Calculated properties

formula & space group & case & method & remark & result & measured \\
\hline
CrAu4 & I4/m & spins ferromagnetic & PBE & - & cell volume per atom 17 Å³/atom & - \\
tetragonal phosphorus trioxide & P4$_2$/mcm & - & PET-MAD-S 1.6 (machine-learned potential) & - & cell volume per atom 11 Å³/atom & P2O3 (P21/m): volume 16.60 Å³/atom (diffraction) \\
Ca2F3Cl & R3m & - & PBEsol & - & total (electronic + ionic) dielectric constant 7 & - \\
cubic LiMgPtSn & F$\bar{4}$3m & - & PBEsol & - & ρ$_{calc}$ 8.680 g/cm³; average nearest-neighbor distance 2.778 angstrom; length of lattice vector a 6.415 angstrom; mean distance between the platinum site and the 8 closest atoms 2.778 angstrom & a = 6.368 Å (powder X-ray diffraction) \\
orthorhombic Zr$_2$VIr$_3$Si$_3$ & Amm2 & - & PET-OMat-S (machine-learned potential) & - & lowest q = 0 optical phonon frequency ν$_{opt}$ (minus sign if imaginary) 56.75 cm^-1 & - \\
monoclinic ordered Si$_{0.5}$Ge$_{0.5}$ & Cm & external pressure of 1.5 GPa & GFN1-xTB (tight binding) & - & lowest q = 0 optical phonon frequency ν$_{opt}$ (minus sign if imaginary) 73.99 cm^-1 & - \\
monoclinic CoPt$_2$NiSi$_4$ & Pm & +4.5% shear deformation between [001] and [010] & MACE-MPA-0 (machine-learned potential) & - & E$_{strain}$ 8.164 meV/atom; tangential stress 4.266 GPa & - \\
tetragonal K$_2$TaNbO$_6$ & P4/mmm & - & PBEsol & doubtful & m$_h$* (harmonic average over directions) 1.458 m0 & - \\
MgZn5O6 & P3m1 & -2% uniaxial strain along [1-100] & LDA & - & computed lowest direct bandgap 0.878 eV & - \\
rhombohedral GePtF$_6$ & R$\bar{3}$m & - & PBE0@PBE & - & computed lowest direct bandgap 4.766 eV & - \\
CdHgAsCl & P3m1 & at 0.5 GPa & revPBE+D3(BJ) & - & computed band gap E$_g$ 0.0 eV & - \\
GeSb2Se4 & I-4m2 & at 1.5 GPa & PET-MAD-S 1.6 (machine-learned potential) & - & cell volume per atom 26 Å³/atom & - \\
triclinic Fe$_2$CoZn$_7$O$_{10}$ & P1 & - & PBE+U & - & magnetic moment per atom 0.1 μ_B/atom & - \\
hexagonal Ni$_7$Al$_2$Ge$_2$ & P$\bar{6}$m2 & - & PET-OMat-S (machine-learned potential) & - & elastic tensor component C$_{44}$ 40.39 GPa & - \\
orthorhombic AlPb$_2$TaO$_6$ & Pmm2 & - & RPBE & - & computed band gap E$_g$ 1.6 eV & - \\
rhombohedral ordered Al$_{1.5}$Ga$_{0.5}$O$_3$ & R3 & - & PBEsol & - & computed band gap E$_g$ 4.5 eV & Al1.5Ga0.5O3 (alloy, R-3c): band gap 7.88 eV (film, XPS energy-loss onset) \\
TiSTe & - & isolated sheet, +1% in-plane biaxial strain & PBE+SOC & doubtful & near-Fermi-level density of states (DOS, window half-width ≈ 0.2 eV) 0.372 states/eV per atom & - \\
rhombohedral CaZnO$_2$ & R$\bar{3}$m & ordering with R3m symmetry, 50% of pairs unlike & SevenNet-0 (machine-learned potential) & - & cell volume per atom 12 Å³/atom & - \\
trigonal TiSiC$_2$ & P3m1 & ordering with P3m1 symmetry, 12% of pairs unlike & PBEsol & - & cell volume per atom 12 Å³/atom & - \\
wittichenite Cu$_3$BiS$_3$ & - & - & r²SCAN & doubtful & average electron effective mass 0.67 m0 & - \\
BaPbTiSnO6 & P42/mmc & -2.4% uniaxial strain along [001], other dimensions held & RPBE & doubtful & m$_h$* (harmonic average over directions) 1.427 m0 & - \\
Sc2VRhSi3 & Pnma & - & PBE & - & magnetic moment per atom 0.0 μ_B/atom & - \\
trigonal PbCdS$_2$ & P3m1 & - & rSCAN & - & computed band gap E$_g$ 1.3 eV & - \\
C54 TiSi2 & Fddd & - & r²SCAN & - & length of lattice vector a 4.784 angstrom; unit-cell parameter b 8.238 angstrom; c lattice constant 8.518 angstrom; ρ$_{calc}$ 4.117 g/cm³; average nearest-neighbor distance 2.528 angstrom; shortest center-to-vertex distance in the Si coordination polyhedron 2.519 angstrom & a = 4.8, b = 8.268, c = 8.552 Å (diffraction, on the paper's own axes), density 4.13 g/cm³ (pycnometry) \\
VGeSn & Fdd2 & - & AM05 & - & magnetic moment per atom 0.2 μ_B/atom & - \\
cesium silver indium chloride double perovskite & - & external pressure of 0.5 GPa & revPBE & - & cell volume per atom 31 Å³/atom & Cs2AgInCl6 (Fm-3m) at ambient pressure: volume 28.68 Å³/atom (213 K, diffraction) \\
sulvanite-type copper niobium sulfide & - & - & PBE & - & bulk elastic modulus 39 GPa & - \\
SnSiO4 & C2221 & - & SevenNet-l3i5 (machine-learned potential) & - & ΔH$_f$ -2.0 eV atom⁻¹ & - \\
cubic Na$_2$CdGe & F$\bar{4}$3m & - & LDA & - & near-Fermi-level density of states (DOS, window half-width ≈ 0.2 eV) 0.099 states/eV per atom; Hill-averaged shear modulus G$_H$ 18.99 GPa; Young's modulus (Voigt–Reuss–Hill average) 48.95 GPa; elastic tensor component C$_{11}$ 53.85 GPa; elastic tensor component C$_{12}$ 31.09 GPa; elastic tensor component C$_{44}$ 26.75 GPa & - \\
orthorhombic ordered Zr$_{0.5}$Ti$_{0.5}$Si & Pmn2$_1$ & -1% (010) biaxial strain & PBE & - & near-Fermi-level density of states (DOS, window half-width ≈ 0.2 eV) 0.312 states/eV per atom; E$_{strain}$ 2.839 meV/atom; ⟨σ$_∥$⟩ (tension positive) -2.748 GPa & - \\
Mn6RuPtN2 & P4/mmm & - & PBE & doubtful & near-Fermi-level density of states (DOS, window half-width ≈ 0.2 eV) 0.724 states/eV per atom; spin polarization near the Fermi level 20.43 %; largest single-site spin moment (m$_{max}$) 3.131 μB & - \\
SmBCO (samarium barium copper oxide) & - & -3% (001) biaxial strain & PBEsol & - & maximum distance from Sm to its first-shell neighbors 2.385 angstrom; ε$_{zz}$ (z normal to the (001) plane) 2.783 % & - \\